Computed values

Crystal; Symmetry; System; Functional; Remark; Result; measured
Li₃InAl₂Te₆; I-4, No. 82; -; SCAN; -; m_e* 0.68 m₀; -
RbLiCdF₆; P312, No. 149; -; WC; doubtful: a missing or small moment may come from starting with too little spin, or none; electronic density of states near the Fermi level (within about 0.2 eV) 1.159 states/eV per atom; -
ordered Ge₀.₅Si₀.₅O₂; I4₁md, No. 109; -2% uniaxial strain parallel to [110]; GGA-PBEsol; -; "energy relative to the unstrained structure 2.448 meV atom⁻¹; uniaxial stress (+ tensile, − compressive) -4.539 GPa"; -
InGaS₃; Cmc2₁, No. 36; -3% uniaxial strain parallel to [100]; rVV10; -; mean atomic volume 22.9 A^3/atom; -
ordered ZnSnS₁.₅Se₀.₅; R3m, No. 160; -; r²SCAN; doubtful: it relaxed to a cell whose proportions differ from the given one's by over 8%; mean atomic volume 26.9 A^3/atom; -
Ba₂MgS₂Br₂; I4/mmm, No. 139; -; PET-OMat-S+D3(BJ) (machine-learned potential); -; bulk modulus B 39 GPa; -
anti-PbCl2-type Rb₂Te; -; -; PET-OMat-S+D3(BJ) (machine-learned potential); -; mean atomic volume 44.9 A^3/atom; -
monoclinic Ga₂Se₃; -; -; LDA; -; mean atomic volume 23.5 A^3/atom; volume = 24.56 Å³/atom (diffraction)